{"compound": "Sr2ScBiSn2O9", "space_group": "Cmmm", "method": "MACE-MPA-0 (machine-learned potential)", "remark": "without LO-TO splitting", "highest Γ-point phonon frequency [1/cm]": 762}
{"compound": "Sc2GeAt2", "space_group": "R-3m", "method": "r2SCAN+D3(BJ)", "enthalpy of formation [eV/atom]": -1.3}
{"compound": "CBr2Se4", "space_group": "Pna21", "system": "under 1.5 GPa", "method": "r2SCAN+D3(BJ)", "calculated direct band gap [eV]": 1.576}
{"compound": "Ga3AlP2SbAs", "space_group": "P1", "system": "under 2 GPa", "method": "HSE", "calculated energy band gap [eV]": 1.1}
{"compound": "CsK2Cl3", "space_group": "P-3m1", "method": "HSE", "bulk modulus B [GPa]": 15}
{"compound": "WV2O6", "space_group": "C2", "system": "NM calculation", "method": "LDA", "near-Fermi-level density of states (DOS, window half-width ≈ 0.2 eV) [states/eV per atom]": 0.732}
{"compound": "C2H8CdI2N4Te2", "space_group": "P21/c", "method": "DD-RSH-CAM", "calculated energy band gap [eV]": 4.2}
{"compound": "Hg2PoTe", "space_group": "P4/mmm", "system": "+3% uniaxial strain parallel to [110]", "method": "LDA", "average volume per atom [Å³/atom]": 28}
{"compound": "InAl5NAs5", "space_group": "Pmm2", "method": "SevenNet-l3i5+D3(BJ) (machine-learned potential)", "minimum optical phonon frequency ω_min at the Γ point (imaginary modes negative) [1/cm]": 51.02}
{"compound": "sodium monoxide", "space_group": "R-3m", "method": "HSE", "enthalpy of formation [eV/atom]": -1.1, "observed": "Na2O (Fm-3m): formation enthalpy -414.22 kJ/mol (298.15 K)"}
{"compound": "rock-salt magnesium monosulfide", "space_group": "Fm-3m", "method": "r²SCAN", "total energy with respect to the P3m1 structure [meV per atom]": -29.17}
{"compound": "Ba2SrCdTe4", "space_group": "Imma", "system": "Imma-ordered, unlike-pair fraction 46%", "method": "HSE", "volumetric mass density [g/cc]": 5.373, "⟨d_NN⟩ [Å]": 3.279, "lattice parameter a [Å]": 9.466, "lattice constant b [Å]": 9.471, "c lattice constant [Å]": 13.58}
{"compound": "scandium disilicide", "space_group": "Fm-3m", "method": "LDA (VWN)", "near-Fermi-level density of states (DOS, window half-width ≈ 0.2 eV) [states/eV per atom]": 0.544, "mean magnitude of the group velocity on the Fermi surface [10⁵ m/s]": 6.994}
{"compound": "Nb3SnS6", "space_group": "P6322", "method": "r²SCAN", "average volume per atom [Å³/atom]": 21}
{"compound": "MgZnSn", "space_group": "P63/mmc", "method": "r2SCAN+SOC", "enthalpy of formation [eV/atom]": 0.0}
{"compound": "Ti5Pb4", "space_group": "I4/mmm", "method": "BEEF-vdW", "near-Fermi-level density of states (DOS, window half-width ≈ 0.2 eV) [states/eV per atom]": 0.929, "electron spin polarization in an energy window around E_F [%]": -9.11, "largest local magnetic moment (spin contribution) [μB]": 0.433}
{"compound": "VRh3", "space_group": "Pm-3m", "method": "GGA-PBEsol", "near-Fermi-level density of states (DOS, window half-width ≈ 0.2 eV) [states/eV per atom]": 0.588, "mean magnitude of the group velocity on the Fermi surface [10⁵ m/s]": 4.902, "arithmetic mean of the Voigt and Reuss shear moduli [GPa]": 176.4, "Hill-averaged Young's modulus [GPa]": 439.5, "C11 [GPa]": 456.7, "C12 [GPa]": 203.1}
{"compound": "B2 stannous telluride", "method": "HSEsol", "calculated energy band gap [eV]": 0.0, "observed": "SnTe (Fm-3m): band gap 0.3 eV (0 K)"}
{"compound": "CaFe2BiO6", "space_group": "R3", "system": "NM calculation", "method": "MS-B86bl", "near-Fermi-level density of states (DOS, window half-width ≈ 0.2 eV) [states/eV per atom]": 1.265}
{"compound": "tungsten(IV) sulfide", "space_group": "P-6m2", "system": "under 3 GPa", "method": "rev-vdW-DF2", "average volume per atom [Å³/atom]": 19, "observed": "WS2 (R3m) at ambient pressure: volume 17.74 Å³/atom (diffraction)"}
{"compound": "Al2BAs3", "space_group": "Imm2", "system": "strained +0.75% in shear between [001] and [100]", "method": "GGA-PBEsol", "calculated energy band gap [eV]": 0.6}
{"compound": "Co7Ag", "space_group": "P-6m2", "system": "+2.4% uniaxial strain parallel to [11-20]", "method": "GGA-PBEsol", "net spin moment [Bohr magnetons per atom]": 1.4}
{"compound": "Ir5Sn2", "space_group": "P4/mmm", "method": "MACE-MPA-0 (machine-learned potential)", "bulk modulus B [GPa]": 187}
{"compound": "InGaAs2", "space_group": "P3m1", "system": "in the unit cell of InGaP2", "method": "SCAN", "calculated direct band gap [eV]": 0.379, "observed": "unstrained Ga0.5In0.5As (alloy, F-43m): band gap 0.81 eV"}
{"compound": "Si7C5Ge2", "space_group": "R3m", "system": "under 1 GPa", "method": "LDA", "near-Fermi-level density of states (DOS, window half-width ≈ 0.4 eV) [states/eV per atom]": 0.184}
{"compound": "Au2Sn3Pb", "space_group": "Pn-3m", "method": "PET-OMat-S (machine-learned potential)", "average volume per atom [Å³/atom]": 27}
{"compound": "Hf3SSeTe4", "space_group": "P3m1", "system": "under 4 GPa", "method": "MN15-L", "near-Fermi-level density of states (DOS, window half-width ≈ 0.2 eV) [states/eV per atom]": 0.206}
{"compound": "SnGe5N8", "space_group": "F-43m", "method": "GGA-PBEsol", "static dielectric constant κ": 17}
{"compound": "TiMoTaC3", "space_group": "P3m1", "method": "r²SCAN", "lattice parameter a [Å]": 3.105, "c lattice constant [Å]": 7.593, "volumetric mass density [g/cc]": 9.450, "⟨d_NN⟩ [Å]": 2.187, "shortest Mo nearest-neighbour distance [Å]": 2.187, "longest Mo–X distance (X = first-shell neighbor) [Å]": 2.202}
{"compound": "CuAgCdGeSe2Te2", "space_group": "P1", "method": "SCAN+rVV10", "remark": "doubtful: it includes the strain energy of another functional's geometry", "enthalpy of formation [eV/atom]": -0.2}
{"compound": "InPd6Te", "space_group": "P4/mmm", "system": "-1% uniaxial strain parallel to [110]", "method": "SevenNet-l3i5 (machine-learned potential)", "average volume per atom [Å³/atom]": 17}
{"compound": "AgScSe2", "space_group": "P42/m", "method": "SevenNet-0 (machine-learned potential)", "average volume per atom [Å³/atom]": 33}